Simulation summary

DFT-PBEsol gives Ca2Al3SnGe4 in Cm a DOS near EF (about ±0.4 eV) of 0.224 states/eV per atom and a Γ-point frequency of the computational cell's topmost phonon branch of 308.5 cm^-1.
DFT (LDA) gives Cu4O3 in I41/amd a DOS near EF (about ±0.4 eV) of 0.484 states/eV per atom, a spin polarization P close to the Fermi level of 1.93 % and a highest spin magnetic moment among all atomic sites of 0.160 μ_B. As measured, it has an ordered moment of 0.46 μB (single crystal, for Cu, single-crystal neutron diffraction).
DFT-r2SCAN predicts that Y6C2NO3 in C2/m (external pressure of 4 GPa) has a DOS near EF (about ±0.4 eV) of 0.131 states/eV per atom.
r²SCAN+rVV10 gives FeYC in P4/nmm a DOS near EF (about ±0.4 eV) of 0.770 states/eV per atom.
DFT-r2SCAN gives CuTa5 in P2/m a DOS near EF (about ±0.4 eV) of 0.719 states/eV per atom.
r²SCAN+SOC predicts that Ga3La4Si5 in Cm (using the Sc4Ga3Si5 cell parameters) has a DOS near EF (about ±0.4 eV) of 0.521 states/eV per atom.
r²SCAN+D3(BJ) predicts that Pd2Mg5Sr in Immm has a DOS near EF (about ±0.4 eV) of 0.451 states/eV per atom.
DFT-r2SCAN gives Rh2TiGe2 in Fmmm a DOS near EF (about ±0.4 eV) of 0.620 states/eV per atom and a Γ-point frequency of the computational cell's topmost phonon branch of 342.4 cm^-1.
MS1 gives AuPtNb6 in Pm-3 a DOS near EF (about ±0.4 eV) of 1.054 states/eV per atom.
DFT (LDA) predicts that AlFe2La2SiC in Cm has a DOS near EF (about ±0.4 eV) of 0.552 states/eV per atom.
DFT-r2SCAN gives CaZr2Ir2 in Fmmm a DOS near EF (about ±0.4 eV) of 0.634 states/eV per atom and a Γ-point frequency of the computational cell's topmost phonon branch of 269.9 cm^-1.
DFT-r2SCAN predicts that AgTi3 in P63/mmc has a DOS near EF (about ±0.4 eV) of 1.367 states/eV per atom and a Γ-point frequency of the computational cell's topmost phonon branch of 267.4 cm^-1.